Simulation summary

Q: What does r2SCAN give for Ta2MoHg (Fm-3m) (remark: without LO-TO splitting)?
A: The ω_max(Γ) is 197 cm^-1.

Q: What does PET-MAD-S 1.6 (machine-learned potential) give for TaWMo2As4 (Pmm2) (remark: without LO-TO splitting)?
A: The ω_max(Γ) is 285 cm^-1.

Experiment gives BaTiO3 (P4mm) a highest zone-centre phonon of 515 cm⁻¹ (single crystal, Raman).
Q: What does PBEsol give for cubic perovskite BaTiO3 (remark: without LO-TO splitting)?
A: The ω_max(Γ) is 464 cm^-1.

Q: What does rev-vdW-DF2 give for Sn2CGe (P-4m2) (under an applied pressure of 6 GPa) (remark: without LO-TO splitting)?
A: The ω_max(Γ) is 504 cm^-1.

Q: What does PBEsol give for LiSi2 (P-3m1) (remark: without LO-TO splitting)?
A: The ω_max(Γ) is 483 cm^-1.

Task: estimate the PBE result for La2ScLuO6 (P4/mmm) (remark: without LO-TO splitting).
Answer: ω_max(Γ) 742 cm^-1

Measurements on unstrained InAs (F-43m) find a highest zone-centre phonon of 214.8 cm⁻¹.
Q: What does GFN1-xTB (tight binding) give for ZB InAs (-4.5% (001) biaxial strain) (remark: without LO-TO splitting)?
A: The ω_max(Γ) is 245 cm^-1.

Experiment gives ZrO2 (monoclinic, P21/c) a highest zone-centre phonon of 753 cm⁻¹ (powder, Raman spectroscopy).
Q: What does PBEsol give for c-ZrO2 (remark: without LO-TO splitting)?
A: The ω_max(Γ) is 566 cm^-1.

Task: estimate the GFN1-xTB (tight binding) result for In2AsP (P-4m2) (remark: without LO-TO splitting).
Answer: ω_max(Γ) 327 cm^-1

Task: estimate the MACE-MPA-0 (machine-learned potential) result for ordered Ga0.5Al0.5P (P-4m2) (+0.5% (001) biaxial strain) (remark: without LO-TO splitting).
Answer: ω_max(Γ) 434 cm^-1

As measured, unstrained GaAs (F-43m) has a highest zone-centre phonon of 269 cm⁻¹ (far-infrared ellipsometry).
Q: What does PBEsol give for zinc-blende GaAs (F-43m) (+6.75% shear strain between [110] and [001]) (remark: without LO-TO splitting)?
A: The ω_max(Γ) is 275 cm^-1.

Q: What does WC give for KCdSb (P4/nmm) ((001) biaxial strain, ε_∥ = +3%, ε_⊥ = 0) (remark: without LO-TO splitting)?
A: The ω_max(Γ) is 141 cm^-1.

Task: estimate the PBE result for Cu2Al3 (P-3m1) (remark: without LO-TO splitting).
Answer: ω_max(Γ) 341 cm^-1

Experiment gives Si0.5Ge0.5 (diamond-type random alloy, Fd-3m) a highest zone-centre phonon of 490 cm⁻¹ (film, 300 K, Raman scattering).
Q: What does GFN1-xTB (tight binding) give for ordered Si0.5Ge0.5 (Pmma) (under an applied pressure of 3 GPa) (remark: without LO-TO splitting)?
A: The ω_max(Γ) is 464 cm^-1.

Q: What does PBE give for CdHgPCl (Pmm2) (+1.2% (010) biaxial strain) (remark: without LO-TO splitting)?
A: The ω_max(Γ) is 362 cm^-1.

Q: What does revPBE give for hexagonal close-packed Ni (remark: without LO-TO splitting)?
A: The ω_max(Γ) is 274 cm^-1.

Q: What does LDA give for AgAuS (Cmcm) (remark: without LO-TO splitting)?
A: The ω_max(Γ) is 301 cm^-1.

Task: estimate the r2SCAN result for ScAg2Cd (Fm-3m) (remark: without LO-TO splitting).
Answer: ω_max(Γ) 201 cm^-1

In the lab, ZnTe (F-43m) shows a highest zone-centre phonon of 177 cm⁻¹ (zinc blende, single crystal, 300 K, off-resonance Raman).
Q: What does revPBE+D3(BJ) give for sphalerite ZnTe (remark: without LO-TO splitting)?
A: The ω_max(Γ) is 191 cm^-1.

Measurements on unstrained KF (Fm-3m) find a highest zone-centre phonon of 185.8 cm⁻¹.
Q: What does LDA give for carobbiite (KF) (+1.6% (001) biaxial strain) (remark: without LO-TO splitting)?
A: The ω_max(Γ) is 226 cm^-1.

Q: What does PBEsol give for ordered PbS0.5Se0.5 (Pmmn) (using the Sn2SSe cell parameters) (remark: without LO-TO splitting)?
A: The ω_max(Γ) is 215 cm^-1.

Task: estimate the PBE+D3(BJ) result for Na2Cd3Te4 (P-43m) (remark: without LO-TO splitting).
Answer: ω_max(Γ) 231 cm^-1

Q: What does PBE give for CdHgS2 (P-4m2) (-0.75% biaxial strain in the (001) plane) (remark: without LO-TO splitting)?
A: The ω_max(Γ) is 267 cm^-1.

Q: What does PBEsol give for cubic perovskite CaSnO3 (Pm-3m) (remark: without LO-TO splitting)?
A: The ω_max(Γ) is 739 cm^-1.